How well do first-principles methods describe Tl2Pt(CN)4 (P21/c)?

### Volume
| source | value | notes |
|---|---|---|
| r2SCAN | 19.59 Å³/atom | calculated |
| measured | 19.66 Å³/atom | diffraction |